compound; symmetry; system; experiment; method; computed E_gap [eV]
AlSiGeTaO8; I-4m2, no. 119; -; -; DFT (LDA); 3.73
molybdite (molybdenum(VI) oxide); -; sheet, 1 layer; bulk MoO3 (orthorhombic layered, Pnma): band gap 3.0 eV; DFT (LDA); 1.71